{"compound": "hexagonal Zn3PtSc3Si2 (10-10)", "space_group": "P-62m", "system": "16.9 Å film", "method": "hybrid DFT (HSE06)", "calculated bandgap energy [eV]": 0.00}
{"compound": "orthorhombic Ni3Ti2 (0 0 1)", "space_group": "Cmcm", "system": "4.3 Å film", "method": "hybrid DFT (HSE06)", "remark": "doubtful: it includes the strain energy of another functional's geometry", "surface energy σ [J/m2]": 1.94}
{"compound": "B20 RuSi", "system": "substitutional Ti impurity at the Ru site, 1 in 16", "method": "DFT (r2SCAN)", "lattice parameter a [angstrom]": 4.717, "average distance from the impurity site to the 13 nearest atoms [angstrom]": 2.710, "lattice volume change on a per-atom basis [%]": 0.469}
{"compound": "rhombohedral LiH3N3C3O3Cl", "space_group": "R3m", "system": "neutral vacant H site, 28-atom cell", "method": "hybrid DFT (HSE06)", "avg. 1NN radial relaxation around the defect (+ outward, − inward) [angstrom]": -0.401, "largest displacement of a host atom [angstrom]": 0.406}
{"compound": "tetragonal Al3InAs2Sb2", "space_group": "P-4m2", "system": "neutral vacant As site, 32-atom cell, from the pure elements", "method": "DFT-PBEsol", "formation enthalpy [eV]": 2.93}
{"compound": "monoclinic SnTiSe2Te2", "space_group": "P2/m", "method": "rVV10", "E_f [eV/atom]": -0.50}
{"compound": "monoclinic KBr2 (0 1 0)", "space_group": "C2/m", "system": "4.9 Å film", "method": "vdW-DF-cx", "valence band maximum below the vacuum level [eV]": 6.11}
{"compound": "orthorhombic AlIrRuMo5", "space_group": "Pmm2", "system": "neutral vacant Ir site, 32-atom cell", "method": "DFT-PBEsol", "D(E) averaged from about 0.4 eV below to about 0.4 eV above EF [states/eV per atom]": 0.746}
{"compound": "trigonal InCuPd2", "space_group": "P3m1", "system": "substitutional Li impurity at the Pd site (next to 3 In and 9 Pd), 25% Li", "method": "DFT (LDA)", "D(E) averaged from about 0.4 eV below to about 0.4 eV above EF [states/eV per atom]": 0.467}
{"compound": "Ba2ZrSnO6", "space_group": "Fm-3m", "method": "PBEsol0", "calculated widest DOS gap near the Fermi level EF [eV]": 6.560, "calculated gap between the highest occupied and lowest unoccupied levels [eV]": 6.560, "experimental value": "BaZr0.5Sn0.5O3 (alloy, Pm-3m): band gap 4.2 eV (UV-vis diffuse reflectance at room temperature)"}
{"compound": "rhombohedral Cd5SSeTe3 (11-20)", "space_group": "R3m", "system": "8.9 Å film", "method": "Stillinger-Weber (force field)", "surface energy σ [J/m2]": 0.63}
{"compound": "MgCd4Zn3S8", "space_group": "P3m1", "system": "In substituting for Zn (site 3 of 3), 11.1% In", "method": "DFT (r2SCAN)", "lattice parameter a [angstrom]": 4.032, "c-axis lattice parameter [angstrom]": 26.41, "average distance from the impurity site to the 4 nearest atoms [angstrom]": 2.613, "lattice volume change on a per-atom basis [%]": 1.845}